Computed values

PBE+D3(BJ) run on Janus PtSSe [P3m1], sheet, 5 layers (remark: doubtful) finished: vacuum work function = 4.36 eV
r2SCAN run on KHg2, (110) film, ~9 Å thick, outermost Hg replaced by Zn (remark: doubtful) finished: vacuum work function = 2.84 eV
PBE run on Al3Co, (111) film, ~11 Å thick, outermost Al replaced by Sb finished: vacuum work function = 3.62 eV
PET-MAD-S 1.6 (machine-learned potential) run on Sc2InN3 [C2/m] finished: volume = 11.7 A^3/atom
revTPSS run on NaSn3 [Pm-3m] finished: DOS near E_F (about ±0.4 eV) = 0.453 states/eV per atom
PBEsol run on ordered ScAl0.5Ga0.5O3 [Cm] finished: mean Sc–neighbor distance (6 nearest neighbors) = 2.113 Å
HSE03 run on Sn3GeSe8 [P-3m1], sheet, 1 layer finished: calculated direct gap E_g,dir = 0.982 eV
r2SCAN+D3(BJ) run on Bi2Te3-type diindium tritelluride, sheet, 3-layer slab (remark: doubtful) finished: DOS near E_F (about ±0.2 eV) = 0.248 states/eV per atom
r2SCAN run on NiAl2 (001) surface [Immm], 16.0 Å thin film (remark: doubtful: it includes the strain energy of another functional's geometry) finished: surface energy = 1.84 J/m^2
PBEsol run on MgHgZnTe3 [P3m1], neutral Te-on-Zn antisite (Te(Zn)), 24-atom supercell finished: average nearest-neighbor outward relaxation at the defect site = 0.294 Å, maximum host-atom displacement = 0.376 Å
PBE+D3(BJ) run on indium monosulfide [P6_3/mmc], sheet, 1-layer finished: EA = 4.50 eV
PBE+D3 run on InGaAlAs3, (11-20) film, roughly 8 angstroms thick, using the ordered phase's crystallographic axes, outermost arsenic atoms replaced by phosphorus finished: E_vac − E_VBM = 5.16 eV
PBE+D3(BJ) run on platinum(IV) sulfide [P-3m1], sheet, 2-layer slab finished: EA = 4.71 eV
PET-OMat-S (machine-learned potential) run on CaBi2 [Cmcm] finished: volume = 31.6 A^3/atom; vs measured: volume = 30.82 Å³/atom (diffraction)
PBEsol+D3 run on AuGa [Pnma], (001) surface, 6.3 Å film finished: vacuum work function = 4.17 eV
optB88-vdW run on VBrCl [Cm] finished: largest atomic spin magnetic moment = 2.564 Bohr magnetons
LDA run on YNaOS (11-20) surface [P3m1], 4.2 Å thin film finished: E_vac − E_VBM = 5.13 eV
PBEsol run on Sr11In3Al4 [Fm-3m], neutral In-on-Sr antisite (In(Sr)) (6-fold site), 36-atom supercell finished: DOS near E_F (about ±0.4 eV) = 0.732 states/eV per atom
PBE run on rutile-type rhodium dioxide, In-for-Rh substitution (In(Rh)), 1 out of 8 finished: substitution energy E_sub = -0.42 eV
PBE0@PBE run on BiAlO3 [R3m] finished: calculated E_g = 4.70 eV
PBE+D3(BJ) run on β-lead monoxide finished: calculated E_g = 2.03 eV; vs measured: band gap = 2.8 eV (massicot (β), approximate value)
PBEsol run on hexagonal rhenium diboride, neutral O interstitial defect (O(i)), 54-atom cell, Re-rich growth conditions finished: energy of formation = 2.88 eV
PBE run on InGaAl2SiO8 [Cm] finished: effective mass of electrons = 0.37 m₀
LDA run on tetragonal lanthanum dicarbide (110) surface [I4/mmm], 11.2 Å thin film (remark: doubtful: it includes the strain energy of another functional's geometry) finished: surface energy = 0.77 J/m^2